Calculated properties

PtSn2Se3S3 in P1 by r2SCAN+rVV10 → crystallographic density Dx 5.968 g cm⁻³, average nearest-neighbour interatomic distance 2.472 Å, unit cell dimension a 6.019 Å, b 6.386 Å, length of lattice vector c 6.396 Å, mean bond length at the Se site for 3-fold coordination 2.634 Å
TiPt2In intermetallic in Fm-3m by DFT-r2SCAN → crystallographic density Dx 13.73 g cm⁻³, average nearest-neighbour interatomic distance 2.790 Å, unit cell dimension a 6.442 Å, Pt-site bond length averaged over the 8 nearest neighbours 2.790 Å
Pt2AgAu intermetallic in P2/m by DFT-r2SCAN → crystallographic density Dx 17.87 g cm⁻³, average nearest-neighbour interatomic distance 2.804 Å, unit cell dimension a 4.867 Å, b 2.804 Å, length of lattice vector c 5.009 Å, lattice parameter β (conventional cell) 109.1 deg
ZnCd4Se5 (zinc cadmium selenide) in I-4 by DFT-HSE06 → crystallographic density Dx 5.453 g cm⁻³, average nearest-neighbour interatomic distance 2.567 Å, unit cell dimension a 9.564 Å, length of lattice vector c 6.058 Å, Zn-site bond length averaged over the 4 nearest neighbours 2.482 Å
LiBa2NbO6 (lithium barium niobium oxide) in Fm-3m by DFT-r2SCAN → crystallographic density Dx 5.606 g cm⁻³, average nearest-neighbour interatomic distance 2.181 Å, unit cell dimension a 8.230 Å, Nb-site bond length averaged over the 6 nearest neighbours 1.979 Å
Ba4InGa5Si2 (barium indium gallium silicide) in Imm2 by DFT-r2SCAN → crystallographic density Dx 5.127 g cm⁻³, average nearest-neighbour interatomic distance 2.831 Å, unit cell dimension a 4.380 Å, b 20.68 Å, length of lattice vector c 7.645 Å, mean bond length at the Ga site for 3-fold coordination 2.528 Å
WIr3 intermetallic in Pm-3m by DFT-r2SCAN → crystallographic density Dx 21.79 g cm⁻³, average nearest-neighbour interatomic distance 2.736 Å, unit cell dimension a 3.870 Å, W-site bond length averaged over the 12 nearest neighbours 2.736 Å
Au2CuAl intermetallic in Cmmm by DFT-r2SCAN → crystallographic density Dx 13.24 g cm⁻³, average nearest-neighbour interatomic distance 2.705 Å, unit cell dimension a 6.094 Å, b 6.096 Å, length of lattice vector c 3.272 Å, Au-site bond length averaged over the 12 nearest neighbours 2.819 Å
BaSrCoPdN in Imma by DFT-r2SCAN → crystallographic density Dx 6.241 g cm⁻³, average nearest-neighbour interatomic distance 2.465 Å, unit cell dimension a 6.975 Å, b 7.826 Å, length of lattice vector c 7.883 Å, mean bond length at the Sr site for 2-fold coordination 2.715 Å
Sn4Se3S3 in P2/m by r2SCAN+D3(BJ) → crystallographic density Dx 5.465 g cm⁻³, average nearest-neighbour interatomic distance 2.681 Å, unit cell dimension a 6.787 Å, b 3.918 Å, length of lattice vector c 9.474 Å, lattice parameter β (conventional cell) 103.0 deg
AuBiS2 in R-3m by DFT-r2SCAN → crystallographic density Dx 6.824 g cm⁻³, average nearest-neighbour interatomic distance 2.410 Å, unit cell dimension a 4.219 Å, length of lattice vector c 22.26 Å, Au-site bond length averaged over the 2 nearest neighbours 2.270 Å
Mn3ZnC (manganese zinc carbide) in Pm-3m, -2.4% isotropic strain within the (110) plane by DFT-r2SCAN → crystallographic density Dx 6.658 g cm⁻³, average nearest-neighbour interatomic distance 2.112 Å, minimum distance from C to its nearest neighbors 1.936 Å, maximum first-shell C–neighbour separation r_max 1.976 Å, strain perpendicular to the (110) plane 1.607 %
Pt2PdGa intermetallic in P4/mmm by DFT-r2SCAN → crystallographic density Dx 15.86 g cm⁻³, average nearest-neighbour interatomic distance 2.666 Å, unit cell dimension a 2.849 Å, length of lattice vector c 7.305 Å, Pd-site bond length averaged over the 12 nearest neighbours 2.839 Å
Na2LaBiSe4 (sodium lanthanum bismuth selenide) in P2/m by DFT-HSE06 → crystallographic density Dx 5.301 g cm⁻³, average nearest-neighbour interatomic distance 2.989 Å, unit cell dimension a 7.433 Å, b 4.282 Å, length of lattice vector c 7.407 Å, lattice parameter β (conventional cell) 109.4 deg
gallium(II) sulfide in R-3m by HSE06+D3 → crystallographic density Dx 3.827 g cm⁻³, average nearest-neighbour interatomic distance 2.330 Å, unit cell dimension a 3.592 Å, length of lattice vector c 23.72 Å, S-site bond length averaged over the 3 nearest neighbours 2.330 Å [expt.: a = 3.605, c = 23.45 Å (3-layer polytype, powder X-ray diffraction); GaS (P63/mmc): density = 3.86 g/cm³ (298 K)]
silver gallium telluride in R-3m by DFT-r2SCAN → crystallographic density Dx 7.247 g cm⁻³, average nearest-neighbour interatomic distance 2.896 Å, unit cell dimension a 4.101 Å, length of lattice vector c 20.43 Å, Ag-site bond length averaged over the 6 nearest neighbours 2.957 Å [expt.: AgGaTe2 (chalcopyrite, I-42d): density = 6.05 g/cm³ (X-ray)]
RbK2Ag3Sb2 (rubidium potassium silver antimonide) in R-3m by DFT-r2SCAN → crystallographic density Dx 4.772 g cm⁻³, average nearest-neighbour interatomic distance 3.094 Å, unit cell dimension a 6.201 Å, length of lattice vector c 22.91 Å, mean bond length at the K site for 14-fold coordination 3.750 Å, mean bond length at the Rb site for 14-fold coordination 4.037 Å
AlHgSBr in P3m1 by HSE06+D3 → crystallographic density Dx 4.919 g cm⁻³, average nearest-neighbour interatomic distance 2.605 Å, unit cell dimension a 3.656 Å, length of lattice vector c 9.900 Å, mean distance between the Br site and its first-shell neighbors 2.225 Å
Bi2Ba2O2Te2S in C2/m by DFT-HSE06 → crystallographic density Dx 6.558 g cm⁻³, average nearest-neighbour interatomic distance 2.517 Å, unit cell dimension a 14.70 Å, b 4.304 Å, length of lattice vector c 10.01 Å, lattice parameter β (conventional cell) 126.0 deg
CsLiHgTe2 (cesium lithium mercury telluride) in I-4m2 by DFT-HSE06 → crystallographic density Dx 5.753 g cm⁻³, average nearest-neighbour interatomic distance 3.099 Å, unit cell dimension a 4.657 Å, length of lattice vector c 15.86 Å, Te-site bond length averaged over the 4 nearest neighbours 2.873 Å
PbBaGe2O6 in Fm-3m by DFT-r2SCAN → crystallographic density Dx 8.336 g cm⁻³, average nearest-neighbour interatomic distance 2.100 Å, unit cell dimension a 7.757 Å, Pb-site bond length averaged over the 12 nearest neighbours 2.742 Å
cesium selenide in Fm-3m by DFT-r2SCAN → crystallographic density Dx 3.795 g cm⁻³, average nearest-neighbour interatomic distance 3.659 Å, unit cell dimension a 8.450 Å, Se-site bond length averaged over the 8 nearest neighbours 3.659 Å [expt.: Cs2Se (phase not stated): density = 4.39 g/cm³ (pycnometric)]
ZnV2N4 (zinc vanadium nitride) in Fd-3m by DFT-r2SCAN → crystallographic density Dx 5.302 g cm⁻³, average nearest-neighbour interatomic distance 1.957 Å, unit cell dimension a 8.240 Å, V-site bond length averaged over the 6 nearest neighbours 1.967 Å
CaAg3Zn2 intermetallic in Cmmm by DFT-r2SCAN → crystallographic density Dx 7.159 g cm⁻³, average nearest-neighbour interatomic distance 2.749 Å, unit cell dimension a 5.260 Å, b 9.617 Å, length of lattice vector c 4.535 Å, Zn-site bond length averaged over the 8 nearest neighbours 2.696 Å
ZrCa6Se2S6 in Fm-3m by DFT-HSE06 → crystallographic density Dx 3.004 g cm⁻³, average nearest-neighbour interatomic distance 2.743 Å, unit cell dimension a 11.47 Å, Zr-site bond length averaged over the 6 nearest neighbours 2.601 Å
InAl2As2P in Pm by DFT-r2SCAN → crystallographic density Dx 4.073 g cm⁻³, average nearest-neighbour interatomic distance 2.432 Å, unit cell dimension a 7.038 Å, b 4.071 Å, length of lattice vector c 9.949 Å, lattice parameter β (conventional cell) 90.13 deg
In2La2TeSe3 in Pm by DFT-r2SCAN → crystallographic density Dx 6.495 g cm⁻³, average nearest-neighbour interatomic distance 2.882 Å, unit cell dimension a 6.164 Å, b 4.432 Å, length of lattice vector c 8.160 Å, lattice parameter β (conventional cell) 90.23 deg
CaCuRuGe2 (calcium copper ruthenium germanide) in I-4m2 by DFT-r2SCAN → crystallographic density Dx 6.620 g cm⁻³, average nearest-neighbour interatomic distance 2.581 Å, unit cell dimension a 4.063 Å, length of lattice vector c 10.63 Å, Cu-site bond length averaged over the 4 nearest neighbours 2.436 Å
WNbSSe3 in P3m1 by r2SCAN+D3(BJ) → crystallographic density Dx 7.341 g cm⁻³, average nearest-neighbour interatomic distance 2.522 Å, unit cell dimension a 3.338 Å, length of lattice vector c 12.79 Å, W-site bond length averaged over the 6 nearest neighbours 2.490 Å
K4CdP2 in R-3m by DFT-PBEsol → crystallographic density Dx 2.234 g cm⁻³, average nearest-neighbour interatomic distance 2.893 Å, unit cell dimension a 5.630 Å, length of lattice vector c 26.87 Å, mean distance between the P site and its first-shell neighbors 2.390 Å [expt.: a = 5.681 Å (single crystal, single-crystal X-ray diffraction)]
lithium hexafluorostannate in P-31m by DFT-r2SCAN → crystallographic density Dx 4.309 g cm⁻³, average nearest-neighbour interatomic distance 1.988 Å, unit cell dimension a 4.909 Å, length of lattice vector c 4.553 Å, Sn-site bond length averaged over the 6 nearest neighbours 1.987 Å [expt.: a = 4.95, c = 4.56 Å (α, Li2ZrF6 type, low-temperature phase)]
TaV3P2 (tantalum vanadium phosphide) in I4mm by DFT-r2SCAN → crystallographic density Dx 8.183 g cm⁻³, average nearest-neighbour interatomic distance 2.472 Å, unit cell dimension a 3.511 Å, length of lattice vector c 13.03 Å, Ta-site bond length averaged over the 5 nearest neighbours 2.529 Å